hexagonal SrLiAs [P6̄m2] by DFT (r2SCAN) => formation energy from the elements -1.1 eV atom⁻¹
trigonal CdSe [P3₁21] by DFT (r2SCAN) => atomic volume 25 Å3/atom; vs lab value: CdSe (P63mc): volume 28.05 Å³/atom (diffraction)
tetragonal Ni₂CuSn [I4/mmm] by DFT (PBEsol) => bulk modulus B0 174 GPa
Ag2ZnSiS2Te2 [C2] by hybrid DFT (HSE06) => frequency of the lowest Γ-point optical mode (negative values denote imaginary frequencies) 45.05 cm⁻¹
trigonal TiMo₃S₄Te₄ [P3m1], +1% uniaxial strain along [11-20] by rVV10 => density of states within about 0.4 eV of the Fermi energy 0.397 states/eV per atom, E_strain 0.620 meV per atom, uniaxial tensile stress (negative in compression) 0.959 GPa
TaNb2Mo5 [I4/mmm], -0.5% biaxial strain in the (001) plane by DFT (r2SCAN) => ε⊥ (normal to the (001) plane) 0.367 %
orthorhombic Hg₄S₂SeTe [Amm2] by r2SCAN+SOC (remark: doubtful: the gap is so narrow that the bands may be crossed or inverted) => calculated Eg^dir 0.084 eV
trigonal Tl₂PbCl₆ [P3̄m1] by hybrid DFT (HSE06) => calculated Eg^dir 2.749 eV
tetragonal Mg₅Zn₂O₇ [I4/mmm] by DFT (PBEsol) (remark: without LO-TO splitting) => ω_max(Γ) 652 cm⁻¹
rhombohedral Ni₃Zn₃Si [R3̄m], on the lattice of Ni3Zn3Ga by WC => magnetic moment per atom 0.0 Bohr magnetons per atom
monoclinic Cd₂Si₂AsP₃ [C2] by DFT (r2SCAN) => formation energy from the elements -0.3 eV atom⁻¹
rhombohedral In₄GaN₅ [R3̄m] by DFT (r2SCAN) => formation energy from the elements 0.1 eV atom⁻¹